DFT results

PtPdSi2 (Pmn21), +1.6% biaxial strain in the (001) plane, other dimensions held; DFT-PBEsol; calculated bandgap 0.00 eV
CdZnSSe (P3m1), at 4 GPa; HSE06@PBE; calculated bandgap 1.65 eV [measured: Cd0.5Zn0.5S0.5Se0.5 (wurtzite, P63mc): band gap 2.43 eV (film, 300 K, optical transmission)]
Li2FeCuO4 (I-4m2), -1.5% uniaxial strain along [001], other dimensions held; DFT-PBEsol; calculated bandgap 0.00 eV
Ti8Mo4CN3 (P-3m1, No. 164), at 12 GPa; DFT-PBEsol; calculated bandgap 0.00 eV
β-tin-type InSb (I-4m2), +1.6% biaxial strain in the (001) plane, other dimensions held; DFT-r2SCAN; calculated bandgap 0.00 eV [measured: unstrained InSb (zinc blende, F-43m): band gap 0.23 eV (literature experimental data extrapolated to 0 K)]
MgSiN2 (P3m1), at 3 GPa; GW (G0W0@PBE); calculated bandgap 2.95 eV [measured: MgSiN2 (wurtzite-type superstructure, orthorhombic, Pna21) at ambient pressure: band gap 5.6 eV (powder, X-ray absorption and emission spectroscopy)]
Ge2Si (I-4m2, No. 119), ε_biax = +1% in the (001) plane; GLLB-SC; calculated bandgap 0.66 eV
LiC (Immm); HSE06@PBE; calculated bandgap 4.53 eV
PtCuAl2 (P2/m, No. 10), ε_biax = -3% in the (001) plane; DFT (LDA); calculated bandgap 0.00 eV
CsRbSnF6 (P3m1), +2% biaxial strain in the (10-10) plane, other dimensions held; PBE0@PBE; calculated bandgap 8.55 eV
BN (P-6m2); GFN1-xTB (tight binding); calculated bandgap 3.97 eV [measured: optical gap 6.04 eV (deep-UV cryogenic micro-photoluminescence of the exciton)]
Sn3GeO8 (C2/m), +3% biaxial strain in the (001) plane, other dimensions held; HSE06@PBE; calculated bandgap 1.90 eV
Sr2HfSnO6 (Fm-3m); DFT-r2SCAN; calculated bandgap 4.85 eV
LiTaO3 (R-3c, No. 167), at 8 GPa; HSE06@PBE; calculated bandgap 5.26 eV [measured: LiTaO3 (R3c) at ambient pressure: band gap 4.7 eV]
ordered Si0.25Ge0.75O2 (Immm, No. 71), ε_biax = -3% in the (001) plane; DFT-PBE; calculated bandgap 3.08 eV
Cs2TaPAs (Immm, No. 71); DFT-PBEsol (remark: doubtful: it relaxed to a cell whose proportions differ from the given one's by over 8%); calculated bandgap 0.00 eV
HgSnSTe (P4/mmm), at 4 GPa; DFT-HSE06; calculated bandgap 0.00 eV
Mo2Co (Fm-3m, No. 225); DFT-PBEsol; calculated bandgap 0.00 eV
sillimanite (Al2SiO5) (Pnma); HSE06@PBE; calculated bandgap 6.98 eV [measured: band gap 9.1 eV (single crystal, XPS valence edge plus core-level electron energy loss onset)]
Cs2FCl (R-3m, No. 166); DFT-r2SCAN; calculated bandgap 5.63 eV
Ti2NiCu (P21/m, No. 11), under uniaxial strain of +1.5% in the [001] direction; DFT-PBE; calculated bandgap 0.00 eV
ordered In0.25Ga0.75N (P-4m2, No. 115); PBE+D3(BJ); calculated bandgap 1.01 eV [measured: In0.25Ga0.75N (alloy, P63mc): band gap 2.55 eV (film, 105 nm, 295 K, optical transmission)]
PtBi4 (P4/nbm, No. 125), [110], [001] shear strain component = +3.6%; DFT-PBE; calculated bandgap 0.00 eV
ordered Sn1.5Si0.5C (P3m1, No. 156), keeping the Ge3SiC2 lattice; TPSS; calculated bandgap 0.00 eV
Hf3Nb2C5 (R-3m, No. 166), at 10 GPa; DFT-PBEsol; calculated bandgap 0.00 eV
ordered Sn0.5Ge0.5O2 (P-421m, No. 113), [001], [110] shear strain component = +4.5%; HSE06@PBE; calculated bandgap 2.77 eV
SnGe4SiN8 (C2/m, No. 12); DFT-PBEsol; calculated bandgap 1.19 eV
CaGa2P2 (R-3m); DFT-PBE (remark: doubtful: the gap is so narrow that the bands may be crossed or inverted); calculated bandgap 0.09 eV
NbOBrI, two-dimensional structure, biaxially strained in plane by +1.5%; SCAN; calculated bandgap 1.31 eV
tetragonal PdO; DFT-HSE06; calculated bandgap 0.89 eV [measured: band gap 0.8 eV]
ordered In0.75Ga0.25Se (P3m1, No. 156), ε_biax = +2% in the (0001) plane, all other strains zero; HSE06@PBE; calculated bandgap 0.53 eV
Ta2VCN2 (Pm, No. 6); rSCAN; calculated bandgap 0.00 eV